DFT results

PBE+D4 gives SbGa7PAs7 [Cm] a formation energy of -0.19 eV per atom. PBEsol predicts that Zn5S3Se2 [R3m] (+2% uniaxial strain along [1-100], other dimensions held) has a calculated minimum direct energy gap of 1.061 eV. PBEsol predicts that RbYF4 [No. 166] has a density of 4.151 g/cm^3, a nearest-neighbor distance averaged over all atoms of 2.308 Å, a lattice parameter along the a axis of 3.991 Å, a cell length c of 21.78 Å and an average distance from the Rb site to its 6 nearest neighbors of 2.745 Å. LDA predicts that NbAs [No. 109] has a cell volume per atom of 16.8 Å^3/atom. In experiments on it, the volume is 17.39 Å³/atom (diffraction). PBE gives cubic perovskite NaTaO3 (strained +3% in shear between [110] and [001]) an energy relative to the unstrained structure of 2.808 meV/atom and a shear component of the stress tensor of 2.374 GPa. PBE gives CuAl3 [I4/mmm] a cell volume per atom of 15.2 Å^3/atom. r2SCAN gives Cs2InScBr6 [No. 225] a polycrystalline shear modulus in the Voigt-Reuss-Hill approximation of 6.53 GPa, a Young's modulus E in the Hill approximation of 17.45 GPa, a C11 of 39.28 GPa, a C12 of 6.86 GPa and a C44 of 3.17 GPa. PBEsol predicts that SnTe [No. 225] (fixed GeTe cell) (remark: doubtful) has a density of electronic states g(E) within roughly 0.2 eV on either side of the Fermi level of 0.130 states/eV per atom. Stillinger-Weber (force field) gives ordered ZnS0.75Se0.25 [No. 156] (-1% isotropic strain within the (0001) plane) a cell volume per atom of 20.4 Å^3/atom. PBEsol gives TaSbO5 [No. 65] a cell volume per atom of 18.9 Å^3/atom. r2SCAN gives MoPAs [Cm] a density of electronic states g(E) within roughly 0.2 eV on either side of the Fermi level of 0.265 states/eV per atom. PBE gives Zr2W [No. 65] a density of electronic states g(E) within roughly 0.2 eV on either side of the Fermi level of 1.291 states/eV per atom. PBEsol gives W3Hf5Si6Ge2 [No. 25] (uniaxial ε_[010] = +2.4%, ε_⊥ = 0) a nearest-neighbor distance averaged over all atoms of 2.669 Å, a minimum first-shell distance around Ge of 2.629 Å and a maximum first-shell bond length around germanium of 3.209 Å. PBE gives RuCu [No. 187] a density of 10.40 g/cm^3, a nearest-neighbor distance averaged over all atoms of 2.637 Å, a lattice parameter along the a axis of 2.637 Å, a cell length c of 4.365 Å and an average distance from the Ru site to its 12 nearest neighbors of 2.649 Å. optB88-vdW predicts that Hf3VCN3 [Amm2] (spins ferromagnetic) has a density of electronic states g(E) within roughly 0.4 eV on either side of the Fermi level of 0.360 states/eV per atom, a spin polarisation in the vicinity of the Fermi level of 9.69 % and a largest on-site spin moment of 0.989 μB. SevenNet-0 (machine-learned potential) predicts that L10 NiFe [No. 123] (under uniaxial strain of -0.8% in the [001] direction) (remark: without LO-TO splitting) has a highest-frequency Γ mode without LO–TO splitting of 285 cm⁻¹. r2SCAN gives W2TiVO8 [No. 8] a cell volume per atom of 11.2 Å^3/atom. vdW-DF2 predicts that MnNiF4 [No. 125] has a cell volume per atom of 11.9 Å^3/atom. PET-OMAD-S+D3(BJ) (machine-learned potential) gives wurtzite InSb (-1% isotropic strain within the (0001) plane) a lowest q = 0 optical phonon frequency ν_opt (minus sign if imaginary) of 28.62 cm⁻¹. MACE-MPA-0 (machine-learned potential) predicts that PtNi5 [No. 10] (uniaxial ε_[010] = +2.25%, ε_⊥ = 0) has an energy relative to the unstrained structure of 6.352 meV/atom and a uniaxial tensile stress (negative in compression) of 7.292 GPa. PBEsol gives Ni3Sn2Bi2 [No. 8] (-1% isotropic strain within the (010) plane) an energy relative to the unstrained structure of 1.789 meV/atom and a ⟨σ_∥⟩ (tension positive) of -1.534 GPa. LAK predicts that Ru2FeSn [No. 225] has a calculated bandgap of 0.00 eV. vdW-DF-cx predicts that InGaO3 [No. 155] has a conduction-band effective mass of 0.15 m_0. PBEsol gives Ce3ZrO8 [C2/c] a cell volume per atom of 12.7 Å^3/atom. LDA gives orthorhombic BaTiO3 a cell volume per atom of 12.4 Å^3/atom. In experiments on BaTiO3 (Amm2), the volume is 12.87 Å³/atom (diffraction). Stillinger-Weber (force field) predicts that 6H-ZnSe (P63mc before relaxation) has a polycrystalline shear modulus in the Voigt-Reuss-Hill approximation of 27.04 GPa, a Young's modulus E in the Hill approximation of 70.91 GPa, a C11 of 100.3 GPa, a C12 of 45.44 GPa, a C13 of 42.39 GPa and a C33 of 103.2 GPa. Experiment gives ZnSe (F-43m) a shear modulus of 29.1 GPa and a Young's modulus of 70 GPa. PBEsol predicts that PdPtGe2 [Pmm2] (on the lattice of PdNiGe2) has a total density of states (TDOS) at E_F of 0.143 states/eV per atom. rev-vdW-DF2 gives SnMoSe4 [No. 10] a density of 6.250 g/cm^3, a nearest-neighbor distance averaged over all atoms of 2.582 Å, a lattice parameter along the a axis of 5.734 Å, a unit-cell edge length b of 3.563 Å, a cell length c of 6.908 Å and a ∠(a, c) of the conventional cell of 92.90 deg. PBE gives ordered Si0.5Sn0.5 [No. 186] (under uniaxial strain of +2% in the [1-100] direction) a calculated bandgap of 0.00 eV. optB88-vdW predicts that ordered GaTe0.5Se0.5 [No. 160] has a formation energy of -0.44 eV per atom. rigid-ion Morse (force field) predicts that SrCaZr2O6 [Imm2] has a cell volume per atom of 13.6 Å^3/atom. PBEsol gives CaMn2PAs [No. 156] (at p = 2 GPa) a cell volume per atom of 17.7 Å^3/atom.